[MACE-MPA-0 (machine-learned potential)] HfNb2C3 [P-3m1]: lowest optical phonon at the zone centre (negative if imaginary) = 119.1 cm⁻¹
[r2SCAN] LaScO3(11-20) slab [P-6m2], d_slab = 11.9 Å: surface energy = 1.7 J/m2
[SevenNet-l3i5 (machine-learned potential)] Sc6O5 [C2/m]: volume = 12 Å³/atom
[r2SCAN] IrSn4, (100) film, about 13 Å thick, with Ga for the outermost Sn (remark: doubtful): density of states within about 0.2 eV of the Fermi level = 0.518 states/eV per atom
[SevenNet-l3i5 (machine-learned potential)] ordered Cd0.8Hg0.2S0.2Te0.8 [R3m], substitutional Br impurity at the S site (Br_S), 1/4 substitution: substitution energy = -0.4 eV
[optB88-vdW] AgAuCl4 [C2/c]: calculated smallest direct gap = 0.804 eV
[PBEsol] MgLaSn [P31m], neutral La vacancy (V_La), 27-site supercell: density of states within about 0.4 eV of the Fermi level = 0.685 states/eV per atom
[PBEsol] ordered Sn0.5Ge0.25Si0.25(110) slab [I-42d], H-terminated 6.4 Å slab: ionization potential = 4.6 eV
[HSE06] RhPd4Zn5(101) slab [P4/mmm], d_slab = 11.9 Å: density of states within about 0.2 eV of the Fermi level = 0.244 states/eV per atom
[HSE06] Co3Si, (100)-oriented film, t ≈ 8 Å, outermost Co atoms replaced with Ni: magnetic moment = 0.8 μB/atom
[LDA] CuAs2Se [P3m1], free-standing 2D crystal, layer count 2 (remark: doubtful): work function = 4.6 eV
[PET-OMat-S (machine-learned potential)] Ca4In3 [R-3] (remark: without LO-TO splitting): highest zone-center phonon = 219 cm-1
[HSE06] L12 TaRh3 [Pm-3m] (remark: doubtful: it includes the strain energy of another functional's geometry): formation energy = -0.8 eV/atom
[r2SCAN] BaCuN [P-1], neutral interstitial O (O_i), 36-site supercell: largest shift of a host atom = 0.304 Å
[HSE06] Zr5Pb3 [P6_3/mcm], substitutional Hf impurity at the Zr site (Hf_Zr) (8-fold site), 1/20 substitution: substitution energy = 0.4 eV
[HSE06] Cd5ZnS2Te4 [P1], neutral S vacancy (V_S) (next to 4 Cd), 24-site supercell: mean outward shift of the defect site's first shell of neighbours = -0.151 Å, largest shift of a host atom = 0.880 Å
[HSE06] RhPt5, (100) film, about 10 Å thick: density of states within about 0.2 eV of the Fermi level = 1.127 states/eV per atom
[r2SCAN+SOC] ScPt2Si2(100) slab [P4/nmm], d_slab = 7.7 Å: work function = 4.5 eV
[PBEsol] M'-type YTaO4: volume = 12 Å³/atom [observed: volume 12.25 Å³/atom (diffraction)]
[HSE03] LaScNi2Sn2(10-10) slab [P-3m1], d_slab = 7.6 Å: density of states within about 0.2 eV of the Fermi level = 0.645 states/eV per atom
[optB88-vdW] Zr2PdNiCu2Ga2 [P-4m2], substitutional Zn impurity at the Ga site (Zn_Ga), 1/8 substitution (remark: doubtful: it includes the strain energy of another functional's geometry): substitution energy = 0.4 eV
[LDA] CrSeI [Pmmn], free-standing 2D crystal, layer count 3: magnetic moment = 1.0 μB/atom
[optPBE-vdW] beta′-Mg9Si5, substitutional Al impurity at the Si site (Al_Si) (site 2 of 3), 1/10 substitution: substitution energy = 0.5 eV
[MS0] Ti4Pd4Zn [I4/mmm], (001) surface, 7.6 Å film: work function = 4.1 eV
[r2SCAN] Ta2W3C5 [P-6m2], neutral Ta vacancy (V_Ta), 40-site supercell: density of states within about 0.4 eV of the Fermi level = 0.344 states/eV per atom
[r2SCAN] MoSi2-type Ti2Pd [I4/mmm], substitutional Rh impurity at the Ti site (Rh_Ti), 1/18 substitution: lattice constant a = 3.103 Å, lattice constant c = 9.875 Å, mean distance from the doped site to its 14 nearest neighbours = 2.957 Å, change in volume per atom = -0.479 %
[PBEsol] ordered SrAl0.25In0.75 [Pm]: formation energy = -0.3 eV/atom
[HSE06+D3(BJ)] ZrTi4S10 [P-3m1], P substituting for S (site 3 of 5), 1 in 30: calculated gap between filled and empty levels = 0.000 eV, calculated widest gap near the Fermi level = 0.323 eV
[optB88-vdW] PdIn2 [I4/mcm], neutral Pd interstitial, 24-atom cell, In-rich (remark: doubtful: it includes the strain energy of another functional's geometry): formation energy = 2.0 eV
[r2SCAN] Pt3Ni5 [R3m]: density of states within about 0.4 eV of the Fermi level = 0.900 states/eV per atom, spin polarisation near the Fermi level = -61.31 %, largest spin moment on one atom = 1.066 μB
[PET-MAD-S 1.6 (machine-learned potential)] Ta3Al [Cmcm]: volume = 17 Å³/atom
[PBEsol] Ag3Zn3Ga2(010) slab [C2/m], d_slab = 6.8 Å: surface energy = 1.0 J/m2